{"formula": "(0 0 1) rocksalt LiBr surface", "sg": "Fm-3m", "case": "d_slab = 16.5 Å", "xc": "PBE", "electron affinity [eV]": 1.77}
{"formula": "SnSi5C3Ge3", "sg": "Pm", "xc": "PBE", "formation energy [eV per atom]": 0.31}
{"formula": "(11-20) Mg2CdZnO4 surface", "sg": "P3m1", "case": "d_slab = 8.2 Å", "xc": "PBE0@PBE", "electron affinity [eV]": 3.29}
{"formula": "ordered Mg0.5Zn0.5O", "sg": "P3m1", "case": "Ga on the Zn site (site 2 of 2), 1-in-8 replacement", "xc": "r2SCAN", "substitution energy [eV]": 0.37}
{"formula": "Li2HfF6", "sg": "P-31m", "case": "(10-10) surface, 17.2 Å film", "xc": "PBE", "electron affinity [eV]": 1.02}
{"formula": "BN", "sg": "P-6m2", "case": "atomically thin sheet, 1-layer", "xc": "LDA", "remark": "doubtful: it includes the strain energy of another functional's geometry", "cleavage energy [J/m²]": 0.16}
{"formula": "ordered In0.5Sc0.5N", "sg": "Pmmn", "xc": "LDA", "electron effective mass [electron masses]": 0.67}
{"formula": "ordered Zr0.5Ti0.5S3", "case": "atomically thin sheet", "xc": "HSE06", "remark": "doubtful", "ionization energy [eV]": 6.28}
{"formula": "(0 0 1) TaNb2C3 surface", "sg": "I4/mmm", "case": "d_slab = 20.2 Å", "xc": "PW91", "density of states within about 0.2 eV of the Fermi level [states/eV per atom]": 0.326}
{"formula": "Al2O3", "case": "(100) film, about 12 Å thick, with Ga for the outermost Al", "xc": "PBEsol", "calculated smallest direct gap [eV]": 3.830}
{"formula": "Sc2GaAl3N6", "sg": "C2/m", "xc": "PBEsol", "calculated band gap [eV]": 1.68}
{"formula": "Si3C2Sn", "sg": "Cm", "xc": "r2SCAN", "volume [Å³ per atom]": 16.0}
{"formula": "SiO2", "case": "(100) surface slab, ~10 Å thick, outermost O replaced by Se", "xc": "PBE", "work function [eV]": 3.56}
{"formula": "CsFeS2", "sg": "Imm2", "case": "N on the S site (6-fold site), 1-in-16 replacement", "xc": "B3LYP", "calculated gap between filled and empty levels [eV]": 1.361, "net spin moment of the cell [μB]": 1, "largest spin moment on one atom [μB]": 3.456}
{"formula": "ordered W0.5Mo0.5Si2", "sg": "P2", "case": "P on the Si site (site 8 of 8), 8.33% P substitution", "xc": "r2SCAN", "lattice constant a [Å]": 4.577, "lattice constant b [Å]": 7.948, "lattice constant c [Å]": 6.614, "mean distance from the doped site to its 10 nearest neighbours [Å]": 2.615, "change in volume per atom [%]": 0.223}
{"formula": "WC-type NbN", "sg": "P-6m2", "case": "(11-20) surface, 10.3 Å film", "xc": "r²SCAN+rVV10", "remark": "doubtful: it includes the strain energy of another functional's geometry", "surface energy [J/m²]": 3.55}
{"formula": "ordered In1.5Ga0.5S3", "sg": "R3", "xc": "HSE06@PBE", "calculated band gap [eV]": 1.01}
{"formula": "TaW3Mo2", "sg": "Amm2", "xc": "r2SCAN", "density of states within about 0.4 eV of the Fermi level [states/eV per atom]": 0.419, "energy of mixing from W2Mo and Ta2Mo in the Fmmm structure [meV/atom]": -50.28}
{"formula": "(11-20) CdZn2O3 surface", "sg": "P3m1", "case": "d_slab = 10.1 Å", "xc": "PBEsol+D3", "ionization energy [eV]": 5.71}
{"formula": "HfSnS2Se2", "sg": "P2/m", "case": "atomically thin sheet, 2L", "xc": "MS2", "work function [eV]": 6.10}
{"formula": "SnBiSbSe4", "sg": "R3m", "case": "As on the Se site (next to 3 Bi and 3 Sb), 1-in-16 replacement", "xc": "LDA", "substitution energy [eV]": 0.73}
{"formula": "(0 0 1) Si surface", "case": "8.2 Å thick hydrogen-passivated film", "xc": "PBE", "surface energy relative to the bulk and H2 molecules [J/m²]": 0.468}
{"formula": "ordered SbCl1.5I1.5", "sg": "P31m", "xc": "LDA", "calculated smallest direct gap [eV]": 1.975}
{"formula": "alpha-GeTe", "sg": "R3m", "case": "Ga on the Ge site, 1-in-16 replacement", "xc": "MACE-MPA-0 (machine-learned potential)", "substitution energy [eV]": -0.25}
{"formula": "ordered Ge1.5Si5.5C", "sg": "Cm", "xc": "PBEsol", "mean distance from Ge to its nearest neighbour [Å]": 2.243}
{"formula": "ordered CdS0.6Se0.4", "sg": "Cm", "case": "neutral vacant Se site (site 2 of 2), supercell size: 30 atoms", "xc": "r2SCAN", "calculated widest gap near the Fermi level [eV]": 1.422, "calculated gap between filled and empty levels [eV]": 1.422}
{"formula": "rocksalt TiC", "xc": "PBEsol", "lattice constant a [Å]": 4.300, "lab value": "a = 4.328 Å (rock-salt (B1), diffraction database reference)"}
{"formula": "(11-20) TiClF surface", "sg": "P6_3/mmc", "case": "d_slab = 4.0 Å", "xc": "LDA", "magnetic moment [μB per atom]": 0.44}
{"formula": "4H-PbI2", "sg": "P6_3mc", "case": "atomically thin sheet, 1-layer", "xc": "RPBE+D3", "electron affinity [eV]": 3.57}
{"formula": "(1 1 0) B2 YAu surface", "case": "d_slab = 5.1 Å", "xc": "PBE", "surface energy [J/m²]": 0.94}
{"formula": "Ga5As4Sb", "sg": "Cm", "case": "neutral Ga-on-As antisite (site 2 of 4), 30-atom cell, from the pure elements", "xc": "LDA", "remark": "doubtful: it includes the strain energy of another functional's geometry", "formation energy [eV]": 1.53}
{"formula": "Ge6Si", "sg": "P1", "case": "Sb substituting for Ge (site 1 of 12), 1 in 24", "xc": "LDA", "remark": "doubtful", "substitution energy [eV]": 0.94}